First-principles data

r2SCAN0 predicts that Rb2SiH6 (Fm-3m, #225) (-2% biaxial strain in the (111) plane) has a volume of 14 Å³ per atom.
hybrid DFT (HSE06) predicts that Ag2Sb2SeS5 (Cm, #8) (at 1.5 GPa) has a density of states within about 0.2 eV of the Fermi level of 0.399 states/eV per atom.
DFT (PBEsol) predicts that K2PtI6 (P4/mnc, #128) (remark: doubtful) has a mean electronic relative permittivity of 7.434 and a long-wavelength refractive index (mean over directions) of 2.727.
HSE06+D3(BJ) predicts that C16H12N2O8PtS4 (P-1, #2) (at 6 GPa) (remark: doubtful: the cell isn't fully relaxed) has a volume of 9 Å³ per atom. In the lab, C16H12N2O8PtS4 (P-1) at ambient pressure shows a volume of 11.49 Å³/atom (173 K, diffraction).